{"formula": "TaAlSn", "sg": "Imma", "xc": "DFT-PBEsol", "atomic volume [Å3/atom]": 22.3}
{"formula": "HgCu₂Te₂", "sg": "Pmmn", "xc": "SG4", "atomic volume [Å3/atom]": 21.2}
{"formula": "RuLaK₂O₆", "sg": "Fm-3m", "xc": "SG4", "atomic volume [Å3/atom]": 15.1}
{"formula": "Zn₂LaBaSi₂", "sg": "P-3m1", "case": "-2% biaxial strain in the (0001) plane", "xc": "SevenNet-l3i5 (machine-learned potential)", "atomic volume [Å3/atom]": 24.2}
{"formula": "rock-salt SrO", "sg": "Fm-3m", "case": "-0.8% biaxial strain in the (001) plane", "xc": "PET-OMat-S (machine-learned potential)", "atomic volume [Å3/atom]": 17.4, "lab value": "unstrained SrO (Fm-3m): volume = 17.01 Å³/atom (diffraction)"}
{"formula": "CuScSe₂", "sg": "Pnma", "xc": "PET-OMat-S (machine-learned potential)", "atomic volume [Å3/atom]": 21.0}
{"formula": "SnAlMg₆", "sg": "P4/mmm", "xc": "DFT-PBEsol", "atomic volume [Å3/atom]": 21.3}
{"formula": "Si9C", "sg": "R3m", "xc": "DFT-HSE06", "atomic volume [Å3/atom]": 18.1}
{"formula": "In₂CuAuTe₄", "sg": "I-4", "xc": "PET-OMAD-S (machine-learned potential)", "atomic volume [Å3/atom]": 31.2}
{"formula": "PbZnSe2", "sg": "R3m", "xc": "DFT (LDA)", "atomic volume [Å3/atom]": 25.6}
{"formula": "Mg₈SeSTe₆", "sg": "Pm", "case": "+1% uniaxial strain along [010]", "xc": "PET-MAD-S 1.6+D3(BJ) (machine-learned potential)", "atomic volume [Å3/atom]": 30.7}
{"formula": "Al₃PAsSb", "sg": "P3m1", "xc": "DFT (LDA)", "atomic volume [Å3/atom]": 23.4}